DFT results

formula & symmetry & system & functional & remark & result & experimental value \\
\hline
KVTeO6 & P-31c & - & r2SCAN, of the electrons alone, at long wavelengths & - & birefringence 0.575; refractive index 1.988 & - \\
smithsonite (zinc carbonate) & - & - & r²SCAN & - & energy of formation -1.57 eV/atom & formation enthalpy -194.2 kcal/mol, or -1.684 eV/atom (298 K) \\
calcite lutetium borate & - & - & an optimally tuned hybrid with spin-orbit coupling & - & calculated band gap 8.40 eV & - \\
Zn₂PN₃ & Cmc2₁ & - & BSE on r2SCAN & - & linear dichroism of the P K edge 0.69 Mb; depth of the P K edge's first peak under the conduction band by the Bethe-Salpeter equation -0.1 eV & - \\
BaZnF4 & Cmc21 & - & r2SCAN+rVV10 & - & lowest optical vibration at Γ 58 cm⁻¹; highest vibration at Γ, with the longitudinal shift 513 cm⁻¹ & - \\
Cu₂ZrSe₃ & C2/m & temperature: 600, carriers: electrons, doping: 19 & AMSET, without screening, in r2SCAN with spin-orbit coupling & - & mobility of electrons at 600 K by AMSET 20 cm²/(V s); Seebeck coefficient with 10¹⁹ electrons per cm³ at 600 K by AMSET -404 μV/K; peak power factor with electrons at 600 K by AMSET 13.0 μW/(cm K²) & - \\
InTe & P63/mmc & - & r2SCAN+rVV10 & - & shear modulus 13 GPa; Young's modulus 33 GPa & - \\
Ca₄YO(BO₃)₃ (yttrium calcium oxoborate) & Cm & - & r²SCAN & - & density 3.29 g/cm³; energy above competing phases 2 meV/atom; cohesive energy 6.54 eV/atom & density 3.31 g/cm³ (single crystal) \\
KTeF₅ (potassium pentafluorotellurate) & Pbcm & - & r2SCAN+rVV10 & - & net moment 0.00 μB/atom & - \\
BaGeTeO₆ & P312 & temperature: 300 & r²SCAN & - & lattice thermal conductivity along c at 300 K by the Boltzmann equation in r2SCAN 4.56 W/(m K) & - \\
NiWO4 & P2/c & temperature: 300, mass of: W, mass: 58.7 & Boltzmann equation in r2SCAN, with W's mass set to 58.7 & without scattering by spins & lattice thermal conductivity along b at 300 K by the Boltzmann equation in r2SCAN, with one element's mass changed 8.62 W/(m K); lattice thermal conductivity along c at 300 K by the Boltzmann equation in r2SCAN, with one element's mass changed 14.24 W/(m K) & - \\
ZrNi₄Pt & F-43m & gap: HSE06 & Meep, on r2SCAN & - & mask's difference in best focus between two pitches 10.5 nm; contrast of the mask's dense lines 92.8 % & - \\
Mg₂TiO₄ (magnesium orthotitanate) & C2/m & - & r²SCAN & - & bulk modulus 147 GPa & Mg2TiO4 (cubic inverse spinel, Fd-3m): bulk modulus 166 GPa (powder, 300 K, high-pressure XRD) \\
ilmenite-type zinc metatitanate & - & - & r2SCAN+U & - & net moment 0.00 μB/atom & - \\
BiTa₂O₆F & Imma & (110) surface plane & r²SCAN & perhaps lowered by a distortion & surface energy 0.76 J/m2 & - \\
AgAlGeTe4 & I-4 & - & r2SCAN+rVV10 & - & shear modulus 18 GPa; Young's modulus 46 GPa & - \\
double perovskite Nd₂NiMnO₆ & - & - & r2SCAN+U, quasi-harmonic to first order & - & mean linear thermal expansion at 300 K by r2SCAN+U 6.8 10⁻⁶/K; mean linear thermal expansion from 300 to 1000 K by r2SCAN+U 8.2 10⁻⁶/K; mean Grüneisen parameter at 300 K by r2SCAN+U 1.22; thermal pressure coefficient at 300 K by r2SCAN+U 3.46 MPa/K & - \\
Er₃Pd₂CuIn₃ & P-62m & - & r2SCAN+rVV10 & - & density 10.13 g/cm³; energy above competing phases -22 meV/atom; states at Fermi level 0.56 per eV per atom & - \\
InSiSe₃ & R-3 & - & r2SCAN+rVV10 & - & shear modulus 19 GPa; Young's modulus 47 GPa & - \\
Sr₂FeUO₆ & P2₁/c & - & r2SCAN+U & - & energy of formation -3.00 eV/atom & - \\
CsTbCdSe3 & Cmcm & - & r²SCAN & - & lattice thermal conductivity along a at 300 K by the Boltzmann equation in r2SCAN 1.64 W/(m K); lattice thermal conductivity along b at 300 K by the Boltzmann equation in r2SCAN 0.43 W/(m K); lattice thermal conductivity along c at 300 K by the Boltzmann equation in r2SCAN 1.04 W/(m K); free path beyond which half of the heat is carried at 300 K by the Boltzmann equation in r2SCAN 9.2 nm; mean lattice thermal conductivity with one isotope of each element at 300 K by the Boltzmann equation in r2SCAN 1.05 W/(m K); share of the heat-carrying phonons' scattering that is by four-phonon collisions at 300 K by the Boltzmann equation in r2SCAN 19.3 % & - \\
Au5Cd8 & I-43m & - & r²SCAN & - & density 12.51 g/cm³; energy above competing phases 48 meV/atom; cohesive energy 2.14 eV/atom; states at Fermi level 0.14 per eV per atom & - \\
Bi2ScS4Br & Pnma & - & r2SCAN+rVV10 & - & volume 25.5 Å³/atom & - \\
orthorhombic tungsten semicarbide & - & - & r²SCAN & - & net moment 0.00 μB/atom & - \\
Ni₃Fe₂(HPO₃)₄(SeO₃)₂·2H₂O & P-1 & - & r2SCAN+U & - & density 3.50 g/cm³; energy above competing phases 230 meV/atom & - \\
Zr₂Si (dizirconium silicide) & I4/mcm & (332) surface plane & r²SCAN & - & work function 3.91 eV & - \\
AgFeMo₂O₈ & P2/c & - & HSE06, on the structure from r2SCAN+U, of the electrons alone, at long wavelengths & - & birefringence 0.211; refractive index 2.359 & - \\
Pb₄SnTeS₄ & R3m & - & r²SCAN & - & volume 27.7 Å³/atom & - \\
Na6GaGe2 & C2/m & - & r2SCAN+rVV10 & - & energy of formation 0.00 eV/atom & - \\
Gd₂O₂Se (gadolinium oxyselenide) & P-3m1 & - & Meep, on r2SCAN with the gap of HSE06 & - & wire-grid extinction ratio at 365 nm 0.3 dB; wire-grid transmittance at 365 nm 96 % & - \\
Cs2SnSe3 & C2/m & - & r2SCAN+rVV10 & - & density 4.37 g/cm³; energy above competing phases -29 meV/atom; cohesive energy 3.28 eV/atom & - \\
Ag2ZrTeO6 & R-3 & - & r²SCAN & - & volume 12.3 Å³/atom & - \\